formula & symmetry & case & functional & remark & result & observed \\
\hline
Ni$_2$AuCu(110) & P4mm & 5.7 Å thick film & DFT-PBEsol & - & workfunction 5.1 eV & - \\
Sc$_3$Ru$_2$Ni & P4/mmm & - & SevenNet-0 (machine-learned potential) & - & G$_{Hill}$ 27.55 GPa; polycrystalline Young's modulus (Hill) 76.74 GPa; elastic constant C$_{11}$ 174.0 GPa; elastic constant C$_{12}$ 86.58 GPa; elastic constant C$_{13}$ 95.76 GPa; elastic constant C$_{33}$ 170.2 GPa & - \\
Mo$_6$CoIr & Pm-3 & - & GAM & - & net magnetic moment μ 0.3 μ_B/atom & - \\
4H-Ag & P63/mmc & (10-11) surface, 9.0 Å film & EAM (force field) & - & surface energy σ 0.7 J m-2 & Ag (Fm-3m): mean surface energy 1.14 J/m² \\
TaW$_6$(101) & I4/mmm & 9.4 Å thick film & r²SCAN-L & - & workfunction 4.0 eV & - \\
MgPb2SSe2 & Imm2 & - & DFT-r2SCAN & - & volume 26 Å³/atom & - \\
MoNiCu & P-6m2 & - & EAM (force field) & - & lowest optical phonon frequency at Γ (imaginary shown as negative) -42.11 cm-1 & - \\
CaZnSbH(11-20) & R3m & 8.6 Å thick film & DFT-HSE06 & - & slab thickness between the outermost nuclei 7.084 Å; closest atom–atom distance 1.665 Å & - \\
Ru$_4$CuAl$_5$ & P4/m & - & DFT-PBEsol & without LO-TO splitting & highest optical phonon frequency at Γ 418 cm-1 & - \\
chalcopyrite cadmium tin diarsenide & - & W-for-Cd substitution, 1 out of 8 & DFT (LDA) & doubtful: it includes the strain energy of another functional's geometry & ΔE$_{sub}$ 2.7 eV & - \\
Ba$_3$NiO$_4$ & R-3c & Cd-for-Ni substitution, 1 out of 4 & BEEF-vdW & - & net spin magnetisation per cell 6 Bohr magnetons; maximum local spin moment 1.273 Bohr magnetons & - \\
ordered In$_{1.5}$Al$_{0.5}$O$_3$ & P-6m2 & neutral O vacancy (next to 3 Al), supercell size: 30 atoms, reference: pure elements & BEEF-vdW & doubtful: it includes the strain energy of another functional's geometry & ΔE$_f$ 5.7 eV & - \\
double perovskite La$_2$NiTiO$_6$(010) & - & 8.3 Å thick film & DFT-HSE06 & - & avg. NN distance r$_{NN}$ 2.009 Å; slab thickness between the outermost nuclei 7.517 Å; closest atom–atom distance 1.819 Å & - \\
TiTaCr4 & F-43m & - & r²SCAN+rVV10 & - & mean density of states in a window of roughly ±0.4 eV centred on E$_F$ 0.667 states/eV per atom & - \\
ScAlTa2O8 & Cmmm & (100) surface, 9.7 Å film & DFT-PBEsol & - & ionization energy 6.1 eV & - \\
RhTeBr & P3m1 & 2D form, number of layers: 3 & HISS & doubtful & electron affinity χ 3.9 eV & - \\
CrNi$_5$Zn$_4$(110) & P4/mmm & 3.6 Å thick film & HSEsol & - & calculated E$_g$ 0.0 eV & - \\
MgTeO4 & F-43m & - & MS1 & - & median of the optical transition energies 8.981 eV & - \\
Sc$_8$P$_3$S$_4$ & C2/m & neutral Sc vacancy (next to 3 P and 3 S), supercell size: 30 atoms, reference: pure elements & MACE-MPA-0 (machine-learned potential) & - & ΔE$_f$ 2.9 eV & - \\
V$_6$IrAl & Pm-3 & neutral interstitial H atom, cell size N$_{atoms}$ = 32 & DFT-r2SCAN & - & mean density of states in a window of roughly ±0.4 eV centred on E$_F$ 0.862 states/eV per atom & - \\
corundum-type titanium sesquioxide & - & Li-for-Ti substitution, 1 out of 16 & PET-OMAD-S (machine-learned potential) & - & ΔE$_{sub}$ 0.2 eV & - \\
wurtzite aluminium arsenide & - & - & DFT-PBEsol & - & volume 23 Å³/atom & AlAs (F-43m): volume 22.67 Å³/atom (diffraction) \\
AuAl & P-6m2 & Sn-for-Al substitution, 1 out of 12 & DFT-PBEsol & - & mean density of states in a window of roughly ±0.4 eV centred on E$_F$ 0.281 states/eV per atom & - \\
Pd$_2$Au$_2$Al(001) & I4/mmm & 9.0 Å thick film & DFT-HSE06 & - & workfunction 4.8 eV & - \\
InAl$_2$Sb$_3$(010) & Imm2 & 6.7 Å thick film & PET-OMat-S (machine-learned potential) & - & surface energy σ 0.5 J m-2 & - \\
ZrAg$_4$(001) & Immm & 14.5 Å thick film & vdW-DF-cx & - & workfunction 3.4 eV & - \\
MnPdNiGa(100) & I-4m2 & 9.5 Å thick film & DFT-r2SCAN & - & calculated E$_g$ 0.0 eV & - \\
LiErNiSn & F-43m & - & MACE-MPA-0 (machine-learned potential) & - & volume 17 Å³/atom & - \\
Hf$_3$Se$_2$ & - & neutral Se vacancy in a sheet, 20-atom supercell, Hf-rich conditions & DFT-r2SCAN & - & ΔE$_f$ 1.3 eV & - \\
AlSnS$_2$ & R-3m & neutral Al on the Sn site, cell size N$_{atoms}$ = 28 & DFT-r2SCAN & - & avg. 1NN radial relaxation around the defect (+ outward, − inward) -0.465 Å; max. displacement of host atoms 0.474 Å & - \\
OsLa$_{6}$I$_{10}$ & P-1, No. 2 & neutral Os-on-I antisite (site 4 of 5), 34-atom supercell & DFT-r2SCAN & - & calculated widest gap in the density of states around E$_F$ 0.406 eV; calculated ε(lowest unoccupied) − ε(highest occupied) 0.406 eV & - \\
PdPt3Si4 & Pm & - & PBEsol+DMFT & - & calculated E$_g$ 0.0 eV & - \\